First-principles data

Hf$_{3}$NiGe$_{3}$ (C2/m, No. 12), (001) facet, slab: large by the study of adsorption in HSE06 (starting from r²SCAN's structures) -> E$_{ad}$ of S using HSE06 -2.19 eV
SrMg$_{24}$Zn$_{7}$S$_{32}$ (P-43m, No. 215) by r²SCANh -> computed E$_{g}$ 4.19 eV
Ba$_{2}$GeSb$_{2}$ (P2$_{1}$/c, No. 14) by r²SCAN+rVV10 -> volume 36.3 Å³/atom
PrMg$_{8}$Zn$_{4}$ (I4/mmm, No. 139), (100) facet by DFT (r2SCAN) -> surface energy σ 0.94 J m-2
ScNiSn (Pnma, No. 62) by DFT (r2SCAN) -> volume 18.0 Å³/atom [experiment: volume 18.03 Å³/atom (diffraction)]
C15 ZrMo$_{2}$ (Fd-3m, No. 227) by DFT (r2SCAN) -> formation enthalpy -0.13 eV per atom [experiment: formation enthalpy -17.4 kJ/mol (powder, high-temperature direct synthesis calorimetry)]
Dy$_{2}$SbSe (R-3m, No. 166) by r²SCAN+rVV10 (remark: 4f moments left out) -> magnetic moment per atom 0.00 μ_B/atom
W3MoSe8 (P-6m2), N on Se's site by the study of a defect (r²SCAN+rVV10, against HSE06's band edges) -> ΔH$_{f}$ of the defect at E$_{F}$ = E$_{VBM}$ + E$_{g}$/2 in its most favorable growth limit 1.42 eV
CaTeO3 (P21) by hybrid DFT (HSE06) -> computed E$_{g}$ 4.14 eV
PdTe$_{2}$ (P-3m1, No. 164) by rev-vdW-DF2 -> magnetic moment per atom 0.00 μ_B/atom
CdSnBi2 (I-42d) by r²SCAN+rVV10 -> magnetic moment per atom 0.00 μ_B/atom
CuAu-I GaAlAs$_{2}$, (112) facet by the study of adsorption in HSE06+D4 (starting from r²SCAN+rVV10's structures) -> sulfur adsorption energy E$_{ads}$ at the HSE06-D4 level -0.17 eV